First-principles data

compound  symmetry  system  measured  functional  remark  result
SrMgZn2Ge2  P-3m1  -2.4% biaxial strain in the (0001) plane, other dimensions held  -  DFT (r2SCAN)  -  lowest optical phonon frequency at Γ (imaginary shown as negative) 56.26 cm-1
Ge<sub>2</sub>Si<sub>2</sub>C  R3m, No. 160  +2.4% biaxial strain in the (0001) plane, other dimensions held  -  DFT-PBEsol  -  lowest optical phonon frequency at Γ (imaginary shown as negative) 51.75 cm-1
barium zincate  Cmcm, No. 63  -1.5% biaxial strain in the (001) plane, other dimensions held  -  hybrid DFT (HSE06)  -  average nearest-neighbor distance 2.162 Å; smallest first-neighbour distance of barium 2.717 Å; largest Ba–ligand distance in the first coordination shell 2.719 Å
K<sub>3</sub>SbSe<sub>3</sub>  R3m, No. 160  on the lattice of K3SbTe3  -  DFT-PBEsol  -  lowest optical phonon frequency at Γ (imaginary shown as negative) 40.49 cm-1; mean electronic dielectric constant ε<sub>∞</sub> 4.264; polarization-averaged long-wavelength refractive index 2.065; birefringence (n<sub>e</sub> − n<sub>o</sub>) -0.248
Rb3KI8  Cm  -  -  DFT-PBEsol  -  polycrystalline shear modulus in the Voigt-Reuss-Hill approximation 3.02 GPa; Hill-averaged Young's modulus 8.16 GPa; isotropic Poisson ratio (VRH) 0.349; v<sub>L</sub> (polycrystal) 1.863 km/s; v<sub>t</sub> (polycrystal) 0.896 km/s
Ni<sub>2</sub>AlRu<sub>3</sub>  P3m1, No. 156  -  -  PBEsol+SOC  -  D(E) averaged from about 0.2 eV below to about 0.2 eV above E<sub>F</sub> 0.823 states/eV per atom
ordered Sn<sub>0.2</sub>Ge<sub>0.2</sub>Si<sub>0.6</sub>  R3m, No. 160  -  -  GFN1-xTB (tight binding)  -  volume 24.3 Å³/atom
In6SbPTe4  C2/m  -  -  AM05  doubtful: it includes the strain energy of another functional's geometry  E<sub>form</sub> -0.20 eV/atom
CdIn2SnO6  R-3  -  -  PET-OMAD-S (machine-learned potential)  -  polycrystalline shear modulus in the Voigt-Reuss-Hill approximation 57.30 GPa; Hill-averaged Young's modulus 150.4 GPa; elastic tensor component C<sub>11</sub> 246.1 GPa; elastic tensor component C<sub>12</sub> 124.0 GPa; elastic tensor component C<sub>13</sub> 63.46 GPa; elastic tensor component C<sub>33</sub> 219.8 GPa
LuCuSi  P63mc  +3% biaxial strain in the (0001) plane  -  HSEsol  without LO-TO splitting  top zone-centre optical mode 289 cm-1
Ni<sub>2</sub>VNb  Imma, No. 74  -  -  hybrid DFT (HSE06)  -  E<sub>form</sub> -0.09 eV/atom
FeLaF<sub>6</sub>  Fm-3m, No. 225  +1.6% biaxial strain in the (110) plane, other dimensions held  -  PBEsol+DMFT  -  max. long-lived d moment (PM state) 4.817 Bohr magnetons; maximum instantaneous local moment of a d shell 4.834 Bohr magnetons
NaAlS2  I-4m2  -  -  DFT (r2SCAN)  -  volume 20.2 Å³/atom
RbKAgTiOF5  Imm2  -  -  hybrid DFT (HSE06)  -  calculated band gap 4.68 eV
NiAs-type niobium monosulfide  -  +1.5% biaxial strain in the (10-10) plane  -  DFT (r2SCAN)  -  lowest optical phonon frequency at Γ (imaginary shown as negative) 130.8 cm-1
Mg6SeS5  P-62m  -  -  PET-OMat-S+D3(BJ) (machine-learned potential)  -  volume 17.7 Å³/atom
GeSnO<sub>3</sub>  R-3c, No. 167  -  -  DFT-PBEsol  without LO-TO splitting  top zone-centre optical mode 699 cm-1
RuSn2  I4/mcm  -  a = 6.389, c = 5.693 Å (diffraction)  DFT (r2SCAN)  -  cell parameter a 6.387 Å; lattice parameter c 5.759 Å; crystallographic density D<sub>x</sub> 9.571 g/cm³; average nearest-neighbor distance 2.790 Å; mean interatomic distance between ruthenium and its 10 nearest neighbouring atoms 2.808 Å
LaAu2Zn2  I4/mmm  +1.5% uniaxial strain along [001], other dimensions held  -  DFT (r2SCAN)  -  lowest optical phonon frequency at Γ (imaginary shown as negative) 51.24 cm-1
NiRuHfSc  F-43m, No. 216  -  -  SOGGA  -  D(E) averaged from about 0.2 eV below to about 0.2 eV above E<sub>F</sub> 0.673 states/eV per atom; mean Fermi velocity ⟨v<sub>F</sub>⟩ 4.491 10⁵ m/s
PtTa<sub>3</sub>  Pm-3n, No. 223  -  -  PET-OMAD-S (machine-learned potential)  -  polycrystalline shear modulus in the Voigt-Reuss-Hill approximation 98.50 GPa; Hill-averaged Young's modulus 257.9 GPa; elastic tensor component C<sub>11</sub> 421.0 GPa; elastic tensor component C<sub>12</sub> 127.0 GPa; elastic tensor component C<sub>44</sub> 74.97 GPa; isotropic Poisson ratio (VRH) 0.309
Hf<sub>3</sub>C<sub>2</sub>N  P-3m1, No. 164  -  -  r2SCAN+D3(BJ)-ATM  -  volume 12.2 Å³/atom
ordered In<sub>0.5</sub>Al<sub>0.5</sub>P  P3m1, No. 156  -  -  DFT-PBEsol  -  volume 22.8 Å³/atom
AlNi<sub>6</sub>Zr  P4/mmm, No. 123  +1.5% biaxial strain in the (110) plane  -  DFT (r2SCAN)  -  lowest optical phonon frequency at Γ (imaginary shown as negative) 135.3 cm-1